Calculated properties

1. PtPdGeSi (space group Pm), +2.4% uniaxial strain along [100]: DFT-r2SCAN electronic density of states near the Fermi level (within about 0.2 eV) 0.265 states/eV per atom, strain energy 3.978 meV/atom, uniaxial stress (tension positive) 3.479 GPa
2. GeO₇Sc₂Sn (space group #8): DFT-r2SCAN atomic volume 13.4 Å³ per atom
3. Al₆TiW (space group #123): DFT-PBEsol atomic volume 15.1 Å³ per atom
4. AgBSi (space group P63/mmc): DFT (LDA) electronic density of states near the Fermi level (within about 0.2 eV) 0.149 states/eV per atom
5. ordered Zr₀.₅Hf₀.₅Si (space group #47): DFT-PBE density 7.522 g/cm3, average nearest-neighbor distance ⟨d_NN⟩ 2.727 angstrom, a 3.807 angstrom, b-axis lattice constant 3.906 angstrom, cell length c 4.839 angstrom, Hf-site bond length averaged over the 12 nearest neighbours 2.971 angstrom
6. Al₂BiLaO₆ (space group #132): PBE+D3(BJ) (remark: doubtful: it includes the strain energy of another functional's geometry) energy difference ΔE with respect to the I4̄2m ordered configuration 1.109 meV/atom
7. double perovskite AgAsCl₆Cs₂, -1.2% uniaxial strain along [001]: PET-MAD-S 1.6 (machine-learned potential) atomic volume 28.3 Å³ per atom
8. Fe3TlTe3 (space group P63/m), +2.4% uniaxial strain along [0001]: DFT-r2SCAN electronic density of states near the Fermi level (within about 0.4 eV) 0.690 states/eV per atom, DOS spin polarization near E_F -1.76 %, maximum spin magnetic moment on a single atom 2.563 Bohr magnetons
9. AlGaLa₂S₆ (space group #123): MACE-MPA-0 (machine-learned potential) atomic volume 20.8 Å³ per atom
10. BaO₆SrTi₂ (space group #107), +2% uniaxial strain along [100], other dimensions held: DFT-PBE (remark: doubtful) harmonic mean of the directional hole effective masses 1.165 m_e
11. Co₂La₂O₃Se₂ (space group #139), spins alternating (101) planes: DFT (LDA) maximum spin magnetic moment on a single atom 1.322 Bohr magnetons; vs experiment: Co2La2O3Se2 (I4/mmm): ordered moment 3.5 μB (for Co, at 10 K, by neutron diffraction, on a powder)
12. 3R-S₂W, +2% biaxial strain in the (10-10) plane, other dimensions held: PBE+D3(BJ) calculated direct gap E_g,dir 1.778 eV; vs experiment: unstrained S2W (3R, R3m): smallest direct gap 2.06 eV (77 K, A exciton transition energy, exciton binding not added)